At the r2SCAN+rVV10 level, Ga11RuSe30 (P1) (remark: the magnetic order is undecided) shows a maximum atomic magnetic moment μ_max of 0.59 Bohr magnetons, a μ_0M_s of 0.01 T and an E(lowest non-FM order) − E(FM) of 0.0 meV per magnetic atom.
At the r2SCAN meta-GGA level, Fe13Ge3 (Pm-3m) shows a maximum atomic magnetic moment μ_max of 2.89 Bohr magnetons, a μ_0M_s of 2.02 T, an absolute DOS spin polarization at E_F of 48 % and an E(lowest non-FM order) − E(FM) of 101 meV per magnetic atom.
According to HSE06 hybrid DFT, NiTeO3 (Pnma) has a maximum atomic magnetic moment μ_max of 1.72 Bohr magnetons, a μ_0M_s of 0.00 T and an E(lowest non-FM order) − E(FM) of -21 meV per magnetic atom. In the lab, it shows an ordered moment of 1.88 μB (for Ni, along b, 2.5 K, neutron powder diffraction).
At the r2SCAN meta-GGA level, C15 HfFe2 (Fd-3m) shows a maximum atomic magnetic moment μ_max of 2.46 Bohr magnetons, a μ_0M_s of 0.99 T, an absolute DOS spin polarization at E_F of 5 % and an E(lowest non-FM order) − E(FM) of 174 meV per magnetic atom. Experimentally, it has a net moment of 1.12 μB/atom (at 4.2 K).
According to PBE0, MnZr15O32 (P1) (remark: the magnetic order is undecided) has a maximum atomic magnetic moment μ_max of 2.67 Bohr magnetons and a μ_0M_s of 0.07 T.
According to r2SCAN+U, Gd2Ni2O5 (P4/mmm) has a maximum atomic magnetic moment μ_max of 6.96 Bohr magnetons, a μ_0M_s of 0.00 T and an E(lowest non-FM order) − E(FM) of -92 meV per magnetic atom.
At the r2SCANh level, TaBe8Sn7As16 (I-4) shows a maximum atomic magnetic moment μ_max of 0.48 Bohr magnetons and a μ_0M_s of 0.02 T.
According to r2SCAN+U, Sr4CuFe3O12 (Im-3m) has a maximum atomic magnetic moment μ_max of 3.24 Bohr magnetons, a μ_0M_s of 0.51 T and an absolute DOS spin polarization at E_F of 35 %.
At the r2SCAN meta-GGA level, LaNiO2 (P4/mmm) shows a maximum atomic magnetic moment μ_max of 0.97 Bohr magnetons, a μ_0M_s of 0.00 T, an absolute DOS spin polarization at E_F of 0.00 % and an E(lowest non-FM order) − E(FM) of -76 meV per magnetic atom.
According to r2SCAN meta-GGA, Cu2MnTe2 (F-43m) has a maximum atomic magnetic moment μ_max of 4.25 Bohr magnetons, a μ_0M_s of 0.00 T and an E(lowest non-FM order) − E(FM) of -41 meV per magnetic atom.
At the r2SCAN+rVV10 level, Ba6IrO2 (C2/c) shows a maximum atomic magnetic moment μ_max of 0.02 Bohr magnetons, a μ_0M_s of 0.02 T and an absolute DOS spin polarization at E_F of 10 %.
At the r2SCAN+rVV10 level, NiC6ON2H4Cl2 (P2/c) shows a maximum atomic magnetic moment μ_max of 1.59 Bohr magnetons, a μ_0M_s of 0.00 T and an E(lowest non-FM order) − E(FM) of -3 meV per magnetic atom.
According to r2SCAN meta-GGA, CaTb3Mn4O12 (Pm) (remark: 4f moments left out) has a maximum atomic magnetic moment μ_max of 3.19 Bohr magnetons, a μ_0M_s of 0.80 T, an absolute DOS spin polarization at E_F of 100 % and an E(lowest non-FM order) − E(FM) of 53.7 meV per magnetic atom.
According to r2SCAN meta-GGA, Rb24Pb7GeF48 (P1) has a maximum atomic magnetic moment μ_max of 0.17 Bohr magnetons and a μ_0M_s of 0.00 T.
According to HSE06 hybrid DFT, Fe2Ge3O8 (P63mc) has a maximum atomic magnetic moment μ_max of 3.45 Bohr magnetons, a μ_0M_s of 0.00 T and an E(lowest non-FM order) − E(FM) of -6 meV per magnetic atom.
According to r2SCAN meta-GGA, Sc3Co2Si3 (Cmcm) (remark: the magnetic order is undecided) has a maximum atomic magnetic moment μ_max of 0.85 Bohr magnetons, a μ_0M_s of 0.00 T, an absolute DOS spin polarization at E_F of 0.00 % and an E(lowest non-FM order) − E(FM) of -4 meV per magnetic atom.